Compound & Symmetry & Case & Method & Remark & Result & observed \\
\hline
orthorhombic calcium ferrate(IV) & - & - & r2SCAN meta-GGA & - & E$_f$ -2.28 eV/atom & - \\
Y3Ni6N & Cm & - & r2SCAN meta-GGA & - & V/N 15.0 Å3/atom & - \\
Pm3Yb3TlPbN2 & R-3m & - & r2SCAN+rVV10 & 4f moments left out; the magnetic order is undecided & net spin moment 0.01 μB/atom & - \\
Na2RhSnO6 & P21/c & - & r2SCAN meta-GGA & - & V/N 11.3 Å3/atom & - \\
Li4CoFeS4 & I-4 & - & r2SCAN meta-GGA & - & calculated bandgap energy 0.55 eV & - \\
CuAl2O4 & Imma & - & r2SCAN+U & - & bulk modulus 218 GPa & - \\
tetragonal TlZr$_2$O$_2$ & I4/mmm, tetragonal & (1 0 3) face & r2SCAN meta-GGA & - & surface energy per unit area 1.14 J m-2 & - \\
B3 silver monobromide & - & type: rock salt & the RPA on a second structure type (on r2SCAN's orbitals) & - & RPA relative energy of the rock-salt structure -52 meV/atom; absolute value of the energy difference with respect to the NaCl-type structure in the random-phase approximation 52 meV/atom & - \\
orthorhombic HfTaN$_3$ & Pnma, orthorhombic & - & r2SCANh & - & V/N 10.4 Å3/atom & - \\
W12Mo13N36 & P3 & no spin & r2SCAN meta-GGA & - & E$_f$ -0.54 eV/atom & - \\
V3PdSb3 & P21/c & - & r2SCAN+rVV10 & - & V/N 19.3 Å3/atom & - \\
orthorhombic Ni$_4$Pd & Immm, orthorhombic & - & r2SCAN+rVV10 & - & net spin moment 0.68 μB/atom & - \\
tetragonal trisilicon tetranitride (Si$_3$N$_4$) & I-42m, tetragonal & (1 1 0) face & r2SCAN meta-GGA & may be polar & surface energy per unit area 3.29 J m-2 & Si3N4 (phase not stated): mean surface energy 1.8 J/m² (powder, clean, not oxidised) \\
triclinic Ga$_2$O$_2$(SeO$_3$) & P-1, triclinic & - & r2SCAN+rVV10 & - & net spin moment 0.00 μB/atom & - \\
triclinic Mg$_2$Sc$_2$Se$_5$ & P-1, triclinic & - & r2SCAN+rVV10 & - & D$_{calc}$ 4.38 g/cm³; signed distance to the hull of all other phases (positive above) 12 meV/atom; cohesive energy E$_c$ 4.58 eV/atom & - \\
orthorhombic ZnSb$_2$ & Pna2$_1$, orthorhombic & spin-unpolarized & r2SCAN+rVV10 & - & E$_f$ -0.04 eV/atom & - \\
tetragonal La$_3$As$_4$ & I4/mmm, tetragonal & - & r2SCAN+rVV10 & - & V/N 29.4 Å3/atom & - \\
tetragonal Ga$_4$As$_3$P & I-42m, tetragonal & - & DD-RSH-CAM with spin-orbit coupling & - & calculated bandgap energy 1.74 eV & Ga4As3P (alloy, F-43m): band gap 1.72 eV (film, photoluminescence) \\
monoclinic Ta$_2$S$_5$ & C2/m, monoclinic & - & rev-vdW-DF2 & - & net spin moment 0.00 μB/atom & - \\
tetragonal SrRhCuGe$_2$ & I-4m2, tetragonal & - & r2SCAN+rVV10 & - & E$_f$ -0.55 eV/atom & - \\
tetragonal La$_2$PtGe$_2$ & I4$_1$md, tetragonal & spin-unpolarized & r2SCAN meta-GGA & - & E$_f$ -1.06 eV/atom & - \\
monoclinic ytterbium pyrosilicate (Yb$_2$Si$_2$O$_7$) & C2/m, monoclinic & - & r2SCAN meta-GGA & the magnetic order is undecided & net spin moment 0.00 μB/atom & - \\
monoclinic GdTa$_3$O$_9$ & P2$_1$/m, monoclinic & - & r2SCAN meta-GGA & - & E$_f$ -3.29 eV/atom & - \\
IrSb2O5 & Pbcn & - & r2SCAN+rVV10 & - & D$_{calc}$ 7.57 g/cm³; signed distance to the hull of all other phases (positive above) 295 meV/atom; cohesive energy E$_c$ 4.50 eV/atom; DOS at E$_F$ 0.36 per eV per atom & - \\